Calculated properties

tetragonal Sr₃STe₂ (I4/mmm) / r²SCAN / formation enthalpy: -2.1 eV atom⁻¹
Ti3AuN (Pm-3m) / r²SCAN+SOC / magnetic moment: 0.2 μB/atom
tetragonal YLuH₄ (P4/nmm), superlattice with 2/2 periodicity / r²SCAN+D3(BJ)-ATM / DOS within ~0.4 eV of E_F: 0.193 states/eV per atom
BaCaF4 (Cmc21) / HSE06 / calculated lowest direct band-gap energy E_dir: 8.466 eV
BaZnO2 (Cmcm), at 8 GPa / rigid-ion Morse (force field) / lowest ω_opt(Γ) (< 0 if imaginary): 91.90 cm⁻¹
C2FNO (P-1) / r²SCAN+D3(BJ)-ATM / lowest ω_opt(Γ) (< 0 if imaginary): 49.22 cm⁻¹ / ε_∞ (isotropic average): 2.053 / zero-frequency electronic refractive index (directional average): 1.433
AgIrS2 (P-3m1) / GAM / formation enthalpy: 0.0 eV atom⁻¹
La2PtGa (P4/mmm) / WC (remark: doubtful) / DOS within ~0.2 eV of E_F: 0.603 states/eV per atom
tetragonal SrIrGe₃ (I4mm) / PBEsol (remark: without LO-TO splitting) / maximum zone-center phonon frequency (no LO-TO splitting): 243 cm⁻¹
tetragonal Ag₂HgGeS₄ (I4̄2m) / r²SCAN (remark: without LO-TO splitting) / maximum zone-center phonon frequency (no LO-TO splitting): 371 cm⁻¹
tetragonal LiCdPTe₄ (I4̄) / BEEF-vdW (remark: doubtful: the result may have an error that comes from the set-up or the analysis) / lowest ω_opt(Γ) (< 0 if imaginary): -41.95 cm⁻¹
tetragonal NaLiAg₂HfS₄ (P4̄2m) / PBEsol / formation enthalpy: -1.0 eV atom⁻¹
monoclinic PbSi₃C₃Sn (Pm), in the unit cell of GeSi₃C₃Sn / rSCAN / DOS within ~0.2 eV of E_F: 0.172 states/eV per atom
IrAgCu3 (Cm) / LDA / DOS within ~0.4 eV of E_F: 0.513 states/eV per atom
orthorhombic In₄GaBAs₆ (C222) / PET-OMat-S (machine-learned potential) / formation enthalpy: -0.1 eV atom⁻¹
tetragonal LiClF (I4/mmm) / B1WC / calculated lowest direct band-gap energy E_dir: 2.989 eV
cubic ScMn₅ (F4̄3m) / PBEsol+DMFT (remark: not the ground state) / long-time d-shell moment in the paramagnet (maximum over sites): 3.846 Bohr magnetons / largest unscreened (instantaneous) d-shell local moment: 3.937 Bohr magnetons
orthorhombic indium monosulfide (Pnnm) / PBEsol+SOC / calculated lowest direct band-gap energy E_dir: 1.675 eV [experimental value: smallest direct gap 2.58 eV (orthorhombic, single crystal, 10 K, optical absorption)]
η-AuSn₄ (Ccce), under uniaxial strain of +3% in the [100] direction / r²SCAN+rVV10 / DOS within ~0.2 eV of E_F: 0.428 states/eV per atom
trigonal WMo₃SSe₇ (P3m1), at a pressure of 4.5 GPa / r²SCAN+D3(BJ) / a-axis lattice constant: 3.240 Å / c-axis length: 24.70 Å / volumetric mass density: 7.815 g/cm³ / mean nearest-neighbour (NN) spacing: 2.489 Å / shortest S–X distance (X in the first shell): 2.403 Å / longest S–neighbour distance in the first coordination sphere: 2.403 Å
rhombohedral Y₂ZnNi₃ (R3̄m) / PET-OMat-S (machine-learned potential) / volume per atom: 16 Å³ per atom
tetragonal HfNi₂Si₂ (I4/mmm) / TM / DOS within ~0.2 eV of E_F: 0.541 states/eV per atom
trigonal In₄P₂AsSb (P3m1) / GFN1-xTB (tight binding) / volume per atom: 29 Å³ per atom
hexagonal NaBeAs (P6̄m2) / PBEsol (remark: doubtful) / average electron effective mass: 0.38 m0